Calculated properties

compound  symmetry  functional  result  lab value
tetragonal Ni1 Ti1 Y1  P4/nmm  r2SCAN meta-GGA  formation energy -0.31 eV/atom  -
monoclinic Ba2 In2 Sr3  C2/m  r2SCAN meta-GGA  elastic constant (C11) 14.9 GPa; elastic constant (C12) 17.3 GPa; elastic constant (C13) 11.5 GPa; elastic constant (C22) 34.7 GPa; elastic constant (C23) 12.4 GPa; elastic constant (C33) 32.1 GPa  -
Zr2AuSb3  P-4m2  r2SCAN meta-GGA  mean Bader charge (Zr) 1.53 e; mean Bader charge (Au) -0.85 e; mean Bader charge (Sb) -0.74 e  -
C5H10N2O6  P21  r2SCAN+rVV10  volume 8.5 Å³/atom  volume 9.01 Å³/atom (80 K, diffraction)